Calculated properties

We ran DFT-r2SCAN on intermetallic Y2PdZn16 (space group #160) and found that its bulk modulus is 98 GPa.
When intermetallic PrMg2Ni9 (space group #166) is calculated with DFT-r2SCAN, the bulk modulus is 143 GPa.
When As2Te3 (C2/m) is measured, the bulk modulus is 24 GPa (powder, high-pressure X-ray diffraction). We ran r2SCAN+rVV10 on β′-As2Te3 (space group P21/m) and found that its bulk modulus is 25 GPa.
When CaAu11Al (space group C2/m) is calculated with DFT-r2SCAN, the bulk modulus is 123 GPa.
We ran DFT-r2SCAN on HfTi7N8 (space group Fm-3m) and found that its bulk modulus is 291 GPa.
When SrNi10Bi6 (space group Pnma) is calculated with DFT-r2SCAN, the bulk modulus is 85 GPa.
We ran DFT-PBEsol on intermetallic Ta2CuGa3 (space group #194) and found that its bulk modulus is 182 GPa.
We ran DFT-PBEsol on Ti8C3N2 (space group #12) and found that its bulk modulus is 184 GPa.